Simulation summary

Ga2AlN3 in Imm2, (010) surface, 14.3 Å film / HSE06@PBE / ionization potential: 6.8 eV
zirconium triselenide (ZrSe₃) in P2₁/m, No. 11, 2D sheet, 1 ML / r2SCAN+rVV10 / ionization potential: 5.6 eV
tantalum pentoxide (Ta₂O₅) in Cmmm, No. 65, (100) slab, film thickness 3.9 Å / DFT-PBEsol / ionization potential: 6.8 eV
silicon (Si), (111) slab, 15.7 Å thick hydrogen-passivated film / DFT-r2SCAN / ionization potential: 4.9 eV
ScGeBiTe₄ in R3m, No. 160, 2D sheet, 1 ML / DFT (LDA) (remark: doubtful) / ionization potential: 4.8 eV
SnKAs in P6₃mc, No. 186, (101̄0) slab, film thickness 7.1 Å / rev-vdW-DF2 / ionization potential: 3.2 eV
HfSSe in P3m1, No. 156, 2D sheet, 1 ML / DFT-r2SCAN (remark: doubtful) / ionization potential: 6.0 eV
O3-potassium chromium disulfide, (112̄0) slab, film thickness 7.2 Å / DFT-PBE / ionization potential: 3.1 eV
CuLiO in I4/mmm, No. 139, (110) slab, film thickness 12.0 Å / PBE+D3 / ionization potential: 3.9 eV
PbI2 in Cmce, sheet, 1 layer / HSE06@PBE / ionization potential: 6.8 eV
ordered Na₀.₅Li₀.₅AlSe₂ in C222₁, No. 20, (110) slab, film thickness 13.2 Å / PBE+D3(BJ) / ionization potential: 5.5 eV
Cd₂ZnSe₂Te in P3m1, No. 156, (112̄0) slab, film thickness 4.4 Å / DFT-PBE / ionization potential: 5.6 eV
ordered Hf₀.₈Ti₀.₂Se₂ in C2/m, No. 12, 2D sheet, 1 ML / PBE+D3(BJ) / ionization potential: 5.3 eV
cesium magnesium chloride (CsMgCl₃) in P6₃/mmc, No. 194, (101̄0) slab, film thickness 6.2 Å / DFT (LDA) / ionization potential: 6.3 eV
CuRbTe in P4/nmm, No. 129, (100) slab, film thickness 11.8 Å / DFT-r2SCAN / ionization potential: 2.9 eV
GeBi₂Te₄, 2D sheet / DFT-PBEsol (remark: doubtful) / ionization potential: 4.6 eV
Cd₂PI in R3m, No. 160, (112̄0) slab, film thickness 4.3 Å / DFT (LDA) / ionization potential: 5.8 eV
SnGeS2 in P21/m, sheet, 2 layers / HSE06@PBE / ionization potential: 4.9 eV
Ga₂InP₃ in Imm2, No. 44, (010) slab, film thickness 11.8 Å / DFT-PBE / ionization potential: 5.1 eV
scandium oxide (Sc₂O₃) in C2/m, No. 12, (100) slab, film thickness 11.3 Å / PW91 / ionization potential: 6.5 eV
α-GeSe in Pnma, sheet, 2 layers / RPBE / ionization potential: 4.5 eV [experiment: GeSe (orthorhombic (GeS-type, Pnma)): ionisation energy = 5.47 eV (photoemission)]
chalcopyrite Ga2PAs in I-42d, (110) surface, 13.7 Å film / DFT-r2SCAN / ionization potential: 5.3 eV
VTl₂CS in P6̄m2, No. 187, (112̄0) slab, film thickness 5.2 Å / DFT-r2SCAN / ionization potential: 3.5 eV
barium hydride chloride (BaHCl), thin (100)-oriented layer, thickness t ≈ 9 Å / PBE+D3(BJ) / ionization potential: 4.9 eV
cubic diamond (carbon), (110) slab, 11.4 Å thick hydrogen-passivated film / RPBE / ionization potential: 3.1 eV
rock-salt CaTe in Fm-3m, (001) surface, 18.9 Å film / DFT-PBEsol / ionization potential: 4.6 eV
CdCl2-type nickel chloride, 2D sheet, 3-layer / DFT-r2SCAN / ionization potential: 7.2 eV
zinc-blende Sn₀.₅Ge₀.₅, (110) slab, 4.3 Å thick hydrogen-passivated film / DFT-PBEsol / ionization potential: 4.9 eV
ordered W₀.₅Mo₀.₅S₂ in Pmmn, No. 59, 2D sheet, 1 ML / DFT (LDA) / ionization potential: 6.1 eV
magnesium iodide (MgI₂), Zn dopant on a Mg site (ZnMg) in a sheet, 1/12 substitution / HSE06+D3(BJ) / ionization potential: 7.1 eV
beta-zinc diphosphide, (001) slab, film thickness 11.2 Å / HSE06@PBE / ionization potential: 5.6 eV
rh-indium oxide, (0001) slab, film thickness 4.9 Å / rev-vdW-DF2 / ionization potential: 5.9 eV [experiment: In2O3 (Ia-3): ionisation energy = 8.15 eV]